Simulation summary

According to DFT (r2SCAN), Al3P2As (Pmn21) has a bulk modulus B of 86 GPa.
At the DFT-PBEsol level, CsLiZrF6 (P312) shows a softest optical mode frequency at q = 0 (negative if unstable) of 46.67 cm-1, a relative permittivity εr (electronic contribution, averaged over directions) of 2.072, an orientationally averaged refractive index in the long-wavelength limit of 1.439 and a linear birefringence (e-ray index minus o-ray index) of -0.002.
According to hybrid DFT (HSE06), MgCdZnTe3 (Imm2) has a calculated Eg of 2.14 eV.
According to hybrid DFT (HSE06), K3Ta2AsO9 (P-3m1) has a calculated Eg (direct) of 4.510 eV.
At the hybrid DFT (HSE06) level, Zr2NbAg (P4/mmm) shows a density of states N(E) averaged over approximately EF ± 0.2 eV of 0.847 states/eV per atom and a Fermi velocity averaged over the Fermi surface of 4.003 10⁵ m/s.
Measurements on unstrained CuAlO2 (delafossite, R-3m) find a thermal conductivity of 3.5 W/(m K) (298 K) and a thermal conductivity of 3.5 W/(m K) (298 K, bulk material). At the PET-OMat-S (machine-learned potential) level, delafossite CuAlO2 (R-3m) (-2% [0001] uniaxial strain) shows an orientation-averaged phonon thermal conductivity at 300 K of 45.56 W/m·K, a 300 K lattice thermal conductivity (LTC) transverse to the c axis of 39.96 W/m·K, a c-axis component of the lattice thermal conductivity tensor at 300 K of 56.76 W/m·K and a κl,avg (300 K, no isotope scattering) of 46.20 W/m·K.
At the DFT-PBEsol level, Pd2In2Sn (P-3m1) shows an in-plane ρ0 × λ (⊥ c) of 14.41 10⁻¹⁶ Ω m², a ρ0λ along c of 28.66 10⁻¹⁶ Ω m², a ν_VRH of 0.339, a polycrystalline longitudinal elastic wave velocity vl of 4.092 km/s, an isotropic aggregate VS of 2.017 km/s and an elastic Debye temperature θD of 248.8 K.
According to PET-OMat-S (machine-learned potential), ErMo5 (P4/mmm) has an elastic stiffness c44 of 63.21 GPa, a ν_VRH of 0.306, a polycrystalline longitudinal elastic wave velocity vl of 5.025 km/s, an isotropic aggregate VS of 2.657 km/s and an elastic Debye temperature θD of 341.5 K.
At the r2SCAN+rVV10 level, LaCr2Si2C (P4/mmm) (+0.5% [001] uniaxial strain) shows an average volume per atom of 14.4 Å^3/atom.
According to DFT (LDA), RhRu2Al3 (P4/mmm) has a ΔEf of -0.81 eV/atom.
According to HSE06+BSE, BaSi6N8O (Imm2) has an EB of the lowest-lying direct exciton of 0.575 eV, an excitation energy of the lowest-lying bright excitonic state of 5.240 eV and a n(589 nm) with excitonic effects of 2.099.
According to DFT (r2SCAN), HgInPTe (R3m) (ε_biax = +1.5% in the (10-10) plane) has an average volume per atom of 30.6 Å^3/atom.
Experimentally, KCuTe (P63/mmc) has a volume of 28.57 Å³/atom (diffraction). At the DFT (r2SCAN) level, KCuTe (P63/mmc) shows an average volume per atom of 28.6 Å^3/atom.
At the hybrid DFT (HSE06) level, LiICl2 (P63/mmc) shows a calculated Eg of 1.93 eV.
At the OFR2 level, Rb2In2PbSn (P4mm) shows a ΔEf of -0.27 eV/atom.
According to MACE-MPA-0 (machine-learned potential), Ru3Ga (I4/mmm) has a ΔEf of 0.01 eV/atom.
According to DFT-PBEsol, B3P2Sb (P3m1) (+0.5% biaxial strain in the (0001) plane) has an energy difference ΔE with respect to the unstrained lattice of 0.731 meV per atom and a mean in-plane stress (negative in compression) of 1.750 GPa.
According to HSEsol, Al2Tl2TeSe3 (P3m1) has a softest optical mode frequency at q = 0 (negative if unstable) of 32.46 cm-1.
At the DFT-PBEsol level, SrPb2Te3 (P-3m1) shows a ΔEf of -0.81 eV/atom.
According to DFT-PBEsol, BaSb2O6 (C2/m) has a relative permittivity εr (electronic contribution, averaged over directions) of 3.751 and an orientationally averaged refractive index in the long-wavelength limit of 1.937.
At the PET-OMAD-S (machine-learned potential) level, YSc4InN6 (P3m1) shows a bulk modulus B of 191 GPa.
According to EV93, BaMnSO (P21/m) has a highest spin magnetic moment among all atomic sites of 3.918 μ_B.
According to DFT-PBEsol, Fe3MoAl2 (P3m1) has a bulk modulus B of 180 GPa.
According to DFT-PBEsol, ZnSiGeO5 (C2/c) has a relative permittivity εr (electronic contribution, averaged over directions) of 3.708 and an orientationally averaged refractive index in the long-wavelength limit of 1.926.
According to PET-MAD-S 1.6 (machine-learned potential), Fr2LuAgBr6 (Fm-3m) has a polycrystalline longitudinal elastic wave velocity vl of 2.562 km/s, an isotropic aggregate VS of 1.346 km/s and an elastic Debye temperature θD of 136.7 K.
At the DFT-PBEsol level, NaAg2ScCl6 (R-3) (+2% uniaxial strain along [1-100]) shows a calculated Eg of 2.77 eV.
At the EAM (force field) level, TiAg2 (P4/nmm) shows a softest optical mode frequency at q = 0 (negative if unstable) of 58.60 cm-1.
According to DFT (r2SCAN), Y2Fe2BC (Imma) has an average bond length from C to its 4 closest atoms of 1.930 angstrom.
According to hybrid DFT (HSE06), TlAsF6 (R-3) (ε_biax = -3% in the (11-20) plane) has a calculated Eg of 6.00 eV.
Experiment gives IrGa2 (Cmcm) a volume of 15.32 Å³/atom (diffraction). At the hybrid DFT (HSE06) level, IrGa2 (Fm-3m) shows an average volume per atom of 17.1 Å^3/atom.
According to optB88-vdW, MoZr3Nb2N6 (P-6m2) (lattice fixed to that of HfZr3Nb2N6) has a density of states N(E) averaged over approximately EF ± 0.4 eV of 0.497 states/eV per atom.
According to optPBE-vdW, AgBi3S6 (P-1) (+1.6% [010] uniaxial strain) has an average volume per atom of 25.5 Å^3/atom.